With N12-SX, we obtain for the (010) monoclinic K2Li2HfSe4 surface (space group C2/m) (d_slab = 6.0 Å) a computed direct band gap of 1.485 eV.
With HSE06, we obtain for monoclinic ordered Mg0.2Cd0.4Zn0.4S (space group Cm) a computed direct band gap of 2.838 eV.
Experiment gives bulk KTaO3 (Pm-3m) a smallest direct gap of 4.35 eV (single crystal, spectroscopic ellipsometry). With HISS, we obtain for the (110) surface of KTaO3 (space group C2/c) (7.8 Å film) a computed direct band gap of 5.719 eV.
As measured, bulk HfO2 (monoclinic, P21/c) has a smallest direct gap of 5.61 eV (powder, 300 K, diffuse reflectance). With PBE0@PBE, we obtain for the (100) tetragonal HfO2 surface (space group P42/nmc) (d_slab = 8.9 Å) (remark: doubtful: the cell's symmetry or starting geometry may have kept it from a lower structure) a computed direct band gap of 5.697 eV.
With HSE06, we obtain for the (110) NaCl-type BaPo surface (d_slab = 10.0 Å) a computed direct band gap of 2.152 eV.
With r²SCAN, we obtain for the (100) tetragonal ScAsS surface (space group P4/nmm) (d_slab = 7.3 Å) a computed direct band gap of 0.766 eV.
With HSE06, we obtain for the (11-20) surface of KCaBiI6 (space group P312) (15.8 Å film) a computed direct band gap of 2.999 eV.
With PBEsol, we obtain for the (100) tetragonal CaMgBi surface (space group I4/mmm) (d_slab = 4.5 Å) a computed direct band gap of 0.259 eV.
With PBEsol, we obtain for the (10-10) rhombohedral InBiSe2 surface (space group R-3m) (d_slab = 6.1 Å) a computed direct band gap of 0.681 eV.
With GAM, we obtain for orthorhombic Pb4SnSe5 (space group Immm) a computed direct band gap of 0.270 eV.
Calculations on the (11-20) trigonal LiBaAlF6 surface (space group P312) (d_slab = 5.1 Å) with HSE06 yield a computed direct band gap of 8.158 eV.
With LDA, we obtain for a (100) surface slab of ordered Cs0.6Rb0.4I (approximately 8 Å thick, {211} in cubic notation, with potassium replacing the outermost cesium) a computed direct band gap of 2.699 eV.
Experiment gives bulk CdTe (F-43m) a band gap of 1.44 eV. With HSE06, we obtain for the (001) tetragonal CdTe surface (space group P42/mnm) (d_slab = 11.5 Å) a computed direct band gap of 2.121 eV.
Calculations on the (100) orthorhombic Cs2TlSb surface (space group Imm2) (d_slab = 9.2 Å) with HSE06 yield a computed direct band gap of 1.188 eV.
Calculations on a (010) surface slab of GaAl2N3 (approximately 14 Å thick, {110} in cubic notation, with indium replacing the outermost aluminum) with HSEsol yield a computed direct band gap of 2.536 eV.
With TASK, we obtain for the (010) monoclinic ordered Ga0.2Al0.8P0.8As0.2 surface (space group Cm) (d_slab = 7.8 Å) a computed direct band gap of 2.319 eV.
Calculations on a two-dimensional crystal of monoclinic ordered In0.5Al0.5Cl3 (space group C2) (3L) with OFR2 yield a computed direct band gap of 4.149 eV.
With PBEsol, we obtain for the (11-20) trigonal ordered Cd0.25Zn0.75S0.5Te0.5 surface (space group P3m1) (d_slab = 6.2 Å) a computed direct band gap of 1.929 eV.
Calculations on the (010) surface of Sr5SnSe6 (space group C2/m) (6.5 Å film) with HSE06 yield a computed direct band gap of 1.887 eV.
Calculations on orthorhombic ZrSnS4 (space group Imma) with PBEsol yield a computed direct band gap of 0.343 eV.
With HSE06, we obtain for the (110) triclinic Pb7S2Se2Te3 surface (space group P-1) (d_slab = 8.5 Å) a computed direct band gap of 1.432 eV.
With HSE06+D3(BJ), we obtain for a two-dimensional crystal of orthorhombic LaAt3 (space group Cmcm) (2L) a computed direct band gap of 2.381 eV and a reciprocal of the direction-averaged inverse hole effective mass of 0.373 m0.
Calculations on the (010) surface of Pb5CdS6 (space group C2/m) (12.3 Å film) with HSE06 yield a computed direct band gap of 1.963 eV.
Calculations on the (100) surface of KNa2P (space group Pmmn) (4.9 Å film) with evGW0@r2SCAN yield a computed direct band gap of 1.786 eV.